Simulation summary

crystal; symmetry; system; functional; result; observed
CaMn2O4; Cmcm; -; r2SCAN+U+rVV10; volume 11 Å³/atom; CaMn2O4 (Pbcm): volume = 10.64 Å³/atom (2 K, diffraction)
Fe₅SiB₂; I4/mcm, #140; -; DFT (r2SCAN); energy of formation -0.3 eV/atom; -
FeMo₂O₄(SO₄)₂; P-1, #2; -; DFT (r2SCAN); "largest atomic moment 3.83 μB; magnetisation 0.09 T"; -
LiYbAs; P-62m, #189; no spin; DFT (r2SCAN); volume 20 Å³/atom; -
Rb₂FeBr₅; P4/mmm, #123; -; r2SCAN+rVV10; theoretical band gap 1.0 eV; -
dipotassium disulfide; P6₃/mmc, #194; -; HSEsol; "theoretical least direct gap 2.64 eV; density 2.02 g/cm³; energy above competing phases 11 meV/atom"; K2S2 (P-62m): density = 1.97 g/cm³
normal spinel lithium zinc chloride; -; -; DFT (r2SCAN); energy of formation -1.8 eV/atom; -
calcium dichloride; Fm-3m, #225; -; r2SCAN+rVV10; net moment 0.0 μB/atom; -
BiMoI₄Br₂; C2, #5; -; r2SCAN+rVV10; volume 49 Å³/atom; -
GdMnC₂; Amm2, #38; -; DFT (r2SCAN); "density 7.50 g/cm³; energy above competing phases -32 meV/atom; cohesive energy 5.95 eV/atom; states at Fermi level 0.28 per eV per atom"; -
CsKCl₂; Fm-3m, #225; -; r2SCAN0; energy of formation -2.2 eV/atom; -
Ca₄IrO₆; R-3c, #167; -; hybrid DFT (HSE06); net moment 0.1 μB/atom; -
dirubidium telluride; P-62m, #189; -; r2SCAN+rVV10; "density 3.66 g/cm³; energy above competing phases -150 meV/atom; cohesive energy 2.58 eV/atom"; Rb2Te (phase not stated): density = 3.62 g/cm³ (pycnometric)
Rb5Ba2MnSi2; Amm2; -; DFT (r2SCAN); "density 2.34 g/cm³; energy above competing phases 42 meV/atom; cohesive energy 2.23 eV/atom; states at Fermi level 0.56 per eV per atom"; -
ThOsAl₂P; I4mm, #107; -; DFT (r2SCAN); "shear modulus 59 GPa; Young's modulus 150 GPa"; -
Ba₂CuO₂Br₂; P2₁/m, #11; -; r2SCAN+rVV10; "density 4.63 g/cm³; cohesive energy 4.58 eV/atom"; -
Lu₄Co₄Al₃; Pm, #6; -; DFT (r2SCAN); volume 18 Å³/atom; -
Chinese purple; I4/m, #87; -; DFT (r2SCAN); energy of formation -2.7 eV/atom; -
Co₃Fe₆Ga₃O₁₆; Pm, #6; -; r2SCAN+U; volume 11 Å³/atom; -
Ba₂CoFe₂O₇; P-42₁m, #113; -; r2SCAN+U; "largest atomic moment 3.58 μB; magnetisation 0.30 T; lead of parallel spins over the best other order -274 meV per magnetic atom"; -
CuMn2O4; Imma; -; r2SCAN+U; "density 5.25 g/cm³; energy above competing phases 29 meV/atom"; CuMn2O4 (Fd-3m): density = 5270 kg/m³
K₂Sr(O₂)₂; I-42d, #122; -; DFT (r2SCAN); "density 3.01 g/cm³; energy above competing phases 81 meV/atom; cohesive energy 3.64 eV/atom"; -
LiZnCrF₆; P312, #149; -; r2SCAN+U; volume 11 Å³/atom; -
YCu₄Au; F-43m, #216; -; DFT (r2SCAN); net moment 0.0 μB/atom; -